SrMg9Y2 (space group #12), Pb at the Mg position (site 2 of 3), sublattice concentration 1/27 by MACE-MPA-0 (machine-learned potential) -> substitution energy -0.67 eV
YSiGeTaO8 (space group #119) by MACE-MPA-0 (machine-learned potential) -> volume 11.9 Å³/atom
Mg2TiIn3S8 (space group #166) by WC -> density of states within about 0.4 eV of the Fermi level 0.263 states/eV per atom, spin polarisation near the Fermi level 73.39 %, largest spin moment on one atom 0.729 μB
LaRuIn (space group #157), neutral La antisite on the Ru site (next to 3 In and 6 La), cell size N_atoms = 27 by PBEsol -> density of states within about 0.4 eV of the Fermi level 0.752 states/eV per atom
Cd2CuP2O8 (space group #2) by HSE06 -> volume 12.8 Å³/atom; vs experiment: volume = 12.51 Å³/atom (295 K, diffraction)
Rb4CdP2 (space group #166) by SCAN+rVV10 -> mean electron effective mass 0.28 m_e
γ-Sr2GeSe4, Cl at the Se position (3-fold site), sublattice concentration 1/16 by r2SCAN+rVV10 -> net spin moment of the cell 1 μB, largest spin moment on one atom 0.243 μB
GeSi13 (space group #44), neutral vacant Si site (site 6 of 7), cell size N_atoms = 70 by optB88-vdW -> theoretical gap between filled and empty levels 0.016 eV
WPt6In (space group #123), neutral W antisite on the In site, supercell size: 32 atoms, reference: pure elements by SevenNet-0 (machine-learned potential) -> formation energy 0.66 eV
SnHgSe2 (space group #160), two-dimensional crystal, thickness 1 layer by HISS -> theoretical smallest direct gap 0.983 eV
SnGe5Si2 (space group Pmm2), neutral Ge vacancy (next to 3 Ge and 1 Si), 32-atom cell, from the pure elements by LAK (remark: doubtful: it includes the strain energy of another functional's geometry) -> formation energy 3.27 eV
CsKNa2Te2 (space group #99), As at the Te position (site 2 of 2), sublattice concentration 1/8 by DD-RSH-CAM -> theoretical widest gap near the Fermi level 1.595 eV, theoretical gap between filled and empty levels 0.000 eV, net spin moment of the cell 1 μB, largest spin moment on one atom 0.390 μB
W (space group Pm-3n), (110) surface, 15.1 Å film by HSE06 -> work function 4.73 eV; vs experiment: W (Im-3m): work function = 5.3 eV (single crystal, (110) face, Richardson work function, from slope of Richardson plot, thermionic emission)
MgV2O4 (space group I41/amd), Ni substituting for V, 1 in 8 by r2SCAN -> lattice constant a 5.888 Å, lattice constant c 8.488 Å, mean distance from the doped site to its 6 nearest neighbours 2.070 Å, change in volume per atom 0.114 %
La3ScZn4 (space group P4/mmm), (110) surface, 4.9 Å film by r2SCAN -> work function 3.00 eV
ScZr2Co (space group Pnma), (100) surface, 6.2 Å film by r2SCAN -> density of states within about 0.2 eV of the Fermi level 1.248 states/eV per atom
Mg6Ag5Sn (space group #71), Sb at the Sn position, sublattice concentration 1/4 by mBEEF -> density of states within about 0.4 eV of the Fermi level 0.268 states/eV per atom
SnPt4Se10 (space group #164) by r2SCAN+D3(BJ) -> density of states within about 0.4 eV of the Fermi level 0.154 states/eV per atom
(111) Ti3In surface (space group #221), 7.1 Å thick film by HSE06 -> theoretical band gap 0.00 eV
Y4Ni2SiGe3 (space group #8) by PET-OMat-S (machine-learned potential) -> transverse speed of sound in a polycrystal 3.033 km/s, elastic Debye temperature 370.9 K
alpha-Y2NCl3, Br at the Cl position (3-fold site), sublattice concentration 1/12 by HSE06 -> substitution energy 0.60 eV
Zr4ZnInC2 (space group P-6m2), (11-20) surface, 8.3 Å film by HSE06 (remark: doubtful: it includes the strain energy of another functional's geometry) -> surface energy 1.96 J/m2
K2TlBr3 (space group #71) by PBEsol -> theoretical smallest direct gap 3.562 eV
SmNi2Sb2 (space group P4/nmm) by HSE06 (remark: not the ground state) -> net magnetic moment 1.26 μB/atom
ScZr3In3, slab model of the (0001) surface, around 12 Å in thickness, indices relative to the ordered structure's axes by r2SCAN -> theoretical band gap 0.00 eV
BaGe6 (space group #11), Cs at the Ba position, sublattice concentration 1/4 by rev-vdW-DF2 -> density of states within about 0.4 eV of the Fermi level 0.341 states/eV per atom
(010) Ag2In surface (space group #62), 8.4 Å thick film by optPBE-vdW (remark: doubtful: it includes the strain energy of another functional's geometry) -> surface energy 0.71 J/m2
In2SnO5 (space group Cmcm) by LDA -> theoretical widest gap near the Fermi level 1.355 eV, theoretical gap between filled and empty levels 1.355 eV
(100) MgCd4S3Te2 surface (space group #119), 8.6 Å thick film by AM05 -> ionization energy 5.41 eV
Ca2Mg4Zn, (0001) film, about 15 Å thick (on the ordered crystal's own axes), with Ag for the outermost Mg by r2SCAN -> work function 3.98 eV
Co2AgCu2Al5 (space group Cm) by PET-OMat-S (machine-learned potential) -> shear modulus (Hill average) 54.34 GPa, Young's modulus (Hill average) 141.8 GPa, Poisson's ratio (Hill average) 0.305, longitudinal speed of sound in a polycrystal 5.795 km/s, transverse speed of sound in a polycrystal 3.072 km/s, elastic Debye temperature 423.5 K
YTiNbIr2 (space group I-4m2), (100) surface, 8.6 Å film by LDA -> density of states within about 0.2 eV of the Fermi level 1.032 states/eV per atom